DFT results

SevenNet-l3i5 (machine-learned potential) run on CdMnSeTe (Cm), -1.5% biaxial strain in the (001) plane, other dimensions held finished: strain energy per atom = 4.209 meV atom⁻¹, ⟨σ∥⟩ (tension positive) = -1.507 GPa
HSE06@PBE run on yttrium gallium nitride YGaN₂ (Cm), using the InGaN₂ cell parameters finished: calculated minimum direct energy gap = 3.179 eV
DFT-PBEsol run on alpha-GaN, ε_biax = +1.5% in the (0001) plane, all other strains zero finished: ⟨dNN⟩ = 1.965 Å, shortest center-to-vertex distance in the Ga coordination polyhedron = 1.965 Å, first-shell Ga bond distance (max.) = 1.967 Å
DFT-PBEsol run on alpha-Ti (P63/mmc) finished: volume = 17 Å^3/atom; vs experiment: volume 17.66 Å³/atom (diffraction)
PBE+D3(BJ) run on VNb₃Se₄Te₄ (P3m1) finished: ΔHf = -0.6 eV per atom
DFT-PBEsol run on Fe9CoPtPd (Pm), +0.8% uniaxial strain along [001] finished: net spin moment = 2.2 μB per atom
DFT-PBE run on zirconium oxide ZrO₂ (Pca2₁) finished: calculated minimum direct energy gap = 3.916 eV; vs experiment: ZrO2 (monoclinic, P21/c): smallest direct gap 5.3 eV (electron energy loss spectroscopy)
SevenNet-0 (machine-learned potential) run on hafnium tantalum carbide HfTaC (R3m) finished: c44 = 35.51 GPa, Poisson's ratio (Voigt–Reuss–Hill average) = 0.371, longitudinal wave speed cL in a polycrystal = 4.577 km/s, transverse sound velocity vt of the polycrystalline aggregate = 2.074 km/s, θD from elastic constants = 281.5 K
PET-OMAD-S (machine-learned potential) run on Pd₂GeSi (Pmn2₁), +1% uniaxial deformation along [010] finished: volume = 15 Å^3/atom
DFT-PBE run on indium gallium nitride InGaN₂ (P3m1), +2% uniaxial deformation along [112̄0] finished: volume = 14 Å^3/atom
DFT-PBE run on yttrium scandium indium nitride Y₃Sc₂InN₆ (P3m1) (remark: doubtful: it includes the strain energy of another functional's geometry) finished: ΔHf = -1.5 eV per atom
MACE-MPA-0 (machine-learned potential) run on Nb6GaSn (Pm-3) finished: ΔHf = -0.2 eV per atom